| crystal | space group | system | method | remark | result | experimental value |
|---|---|---|---|---|---|---|
| Ga3InN2As2 | P3m1 | - | r²SCAN | - | energy of formation -0.07 eV per atom | - |
| Zn3BeS4 | R3m | +0.8% strain applied along the [1-100] axis | r²SCAN | without LO-TO splitting | top optical phonon 594 cm⁻¹ | - |
| TiYSe | P4/nmm | - | rSCAN | - | net moment 0.27 μB per atom | - |
| Sr2IrRuFe2Ge4 | C222 | - | BEEF-vdW | - | net moment 0.29 μB per atom | - |
| VB3 | R-3m | - | vdW-DF | - | density of states within about 0.2 eV of the Fermi level 0.466 states/eV per atom | - |
| RuRb4O4 | C2/m | - | HSE06 | - | largest spin moment on one atom 1.144 μB | - |
| ordered CdS0.5Te0.5 | I4_1/amd | - | LAK | - | density of states within about 0.4 eV of the Fermi level 0.215 states/eV per atom | - |
| BiNiTe | P3m1 | - | revTPSS | - | theoretical band gap 0.00 eV | - |
| MgCa3O4 | Cmmm | -0.8% strain applied along the [001] axis | PBEsol | - | energy relative to the unstrained cell 0.490 meV/atom; uniaxial stress, positive in tension -1.571 GPa | - |
| Lu3MgO | Pm-3m | under biaxial strain of +3% in the (111) plane, other dimensions fixed | PBEsol | without LO-TO splitting | top optical phonon 327 cm⁻¹ | - |
| BeTe | F-43m | -2.25% uniaxial strain along [110] | PBEsol+D3(BJ)+SOC | - | energy relative to the unstrained cell 3.892 meV/atom; uniaxial stress, positive in tension -2.622 GPa | - |
| K2NiF4-type Ca2SiO4 | I4/mmm | - | PBEsol+D3 | - | volume 10.4 Å³ per atom | Ca2SiO4 (P21/c): volume 12.32 Å³/atom (diffraction) |
| Zn3Pd3Mg5Y | Imm2 | - | PET-OMat-S (machine-learned potential) | - | volume 17.9 Å³ per atom | - |
| chalcopyrite CdSiAs2 | I-42d | +1% biaxial strain in the (100) plane | mBEEF | - | theoretical band gap 1.11 eV | unstrained CdSiAs2 (I-42d): band gap 1.6 eV |
| N | P6_3/mmc | +3% strain applied along the [11-20] axis | HSE06+D3 | - | theoretical band gap 9.21 eV | N2 (Pa-3): optical gap 8.5 eV (film, 6 K, VUV absorption) |
| Ta5V2 | R-3m | - | PBEsol | without LO-TO splitting | top optical phonon 210 cm⁻¹ | - |